Calculated properties

formula, symmetry, system, theory, remark, result, observed
hexagonal Hf6CrSn2, #189, "(10-10) biaxial strain, ε∥ = +3.6%, ε⊥ = 0", r²SCAN, -, R(589 nm) 49.33 %; index of refraction at 589 nm 3.573; 589 nm extinction coefficient 2.701; index of refraction at 193 nm 1.717; 193 nm extinction coefficient 2.251, -
triclinic Li2BeSiTe4, #1, "(001) biaxial strain, ε = +3%", HSE06, -, calculated direct band gap 1.374 eV, -
rhombohedral Mn3WO6, #148, -1% [11-20] uniaxial strain, HSE06, not the ground state, calculated Eg 2.38 eV, -
tetragonal Sr4Ir4Ga2PbGe, #107, -, optB88-vdW, -, DOS within ~0.4 eV of EF 0.496 states/eV per atom, -
tetragonal Nb8Ti, #139, "(100) biaxial strain, ε∥ = -3.6%, ε⊥ = 0", PET-OMat-S (machine-learned potential), -, elastic strain energy 55.30 meV/atom; mean in-plane stress (negative in compression) -14.78 GPa, -
tetragonal Ti2TaMo, #123, -, MACE-MPA-0 (machine-learned potential), -, incompressibility 140 GPa, -
cubic K3AsS4, #217, -, HSE06, -, theoretical density 2.303 g/cm³; average nearest-neighbor distance 2.547 Å; lattice parameter a 7.731 Å; mean K-site bond distance (CN = 4) 3.157 Å, -
monoclinic AlAu3O6, #12, +1% axial strain along [010] at fixed cross-section, PBEsol, -, "elastic strain energy 0.857 meV/atom; σ (uniaxial, tension positive) 2.735 GPa", -
B2 CoFe, #221, -, EAM (force field), -, V/N 11.4 Å³ per atom, volume 11.66 Å³/atom (diffraction)
AgH4C2N3Se2, P21/c, on the lattice of AgH4C2N3S2, rVV10, -, mh* (harmonic average over directions) 1.057 m₀, -
monoclinic NiIrPt4Al8, #10, -, PET-OMat-S (machine-learned potential), -, ΔEf -0.94 eV per atom, -
In8Sb2AsP3, Pm, -, PET-MAD-S 1.6 (machine-learned potential), without LO-TO splitting, highest optical phonon frequency at Γ 239 cm^-1, -
orthorhombic NaTlO, #59, -, r²SCAN, -, V/N 20.2 Å³ per atom, -
tetragonal MoRu2Ni, #123, -, BEEF-vdW, -, elastic Debye temperature θD 496.2 K, -
orthorhombic MgCu2SiS4, #31, "(001) biaxial strain, ε = -1%", mBJ, -, calculated Eg 2.53 eV, "unstrained MgCu2SiS4 (Pmn21): band gap 3.2 eV (powder, UV/Vis/NIR diffuse reflectance)"
orthorhombic AgAlTe2, #38, -, HSE06, -, DOS within ~0.4 eV of EF 0.087 states/eV per atom, -
tetragonal ordered Mo0.5W0.5Si2, #129, -, r²SCAN, -, DOS within ~0.4 eV of EF 0.089 states/eV per atom, -
rhombohedral BAl4PSb4, #160, -, MACE-MPA-0 (machine-learned potential), without LO-TO splitting, highest optical phonon frequency at Γ 455 cm^-1, -
rhombohedral HfZrVSe6, #146, lattice parameters set to HfZrTaSe6 values, rev-vdW-DF2, -, DOS within ~0.2 eV of EF 0.537 states/eV per atom; spin polarization P close to the Fermi level 79.26 %; highest spin moment of any atom 1.234 μB, -
rhombohedral KBi2NbO6, #146, -, HSE06, doubtful, mh* (harmonic average over directions) 2.104 m₀, -
Mo2B, P-31m, -, LDA, doubtful: it includes the strain energy of another functional's geometry, ΔEf -0.12 eV per atom, "Mo2B (tetragonal, I4/mcm): formation enthalpy -106.8 kJ/mol"
L12 Fe3Ga, #221, +2% axial strain along [110] at fixed cross-section, HSE06, -, DOS within ~0.2 eV of EF 0.402 states/eV per atom; spin polarization P close to the Fermi level -36.13 %; highest spin moment of any atom 2.921 μB, unstrained Fe3Ga (Fm-3m): ordered moment 1.7 μB (for Fe)
rhombohedral Cd2Zn5S4Se3, #160, -, HSE06, -, ΔEf -0.84 eV per atom, -
tetragonal KLiCrO4, #82, "(001) biaxial strain, ε = +2%", vdW-DF-C09, doubtful, conduction-band effective mass 5.39 m₀, -
ZrTa2S2Se4, P3m1, -, rev-vdW-DF2, -, DOS within ~0.2 eV of EF 0.660 states/eV per atom, -
monoclinic ordered ScHf0.5Zr1.5Al3, #5, -, PBEsol, doubtful: it relaxed to a cell whose proportions differ from the given one's by over 8%, ΔEf -0.44 eV per atom, -
InB6As3Sb4, R3m, -, MACE-MPA-0 (machine-learned potential), -, Voigt–Reuss–Hill shear modulus 20.52 GPa; polycrystalline Young's modulus (Hill) 55.77 GPa; stiffness matrix element C11 147.4 GPa; stiffness matrix element C12 62.19 GPa; stiffness matrix element C13 31.82 GPa; stiffness matrix element C33 82.83 GPa, -
C12H18Cd2Cl4N6Se2, P-1, -, B1WC, -, calculated direct band gap 3.780 eV, -
tetragonal Ba4Zr3O10, #139, -, SCAN, -, conduction-band effective mass 0.54 m₀, -
RuCu3Ga5, I-4m2, at 20 GPa, LDA, -, V/N 13.3 Å³ per atom, -
cubic NbIrSi, #216, -, HSE06, -, incompressibility 227 GPa, -
monoclinic C10H8BrN3O2, #11, "(001) biaxial strain, ε∥ = +2%, ε⊥ = 0", rVV10, -, calculated Eg 2.23 eV, -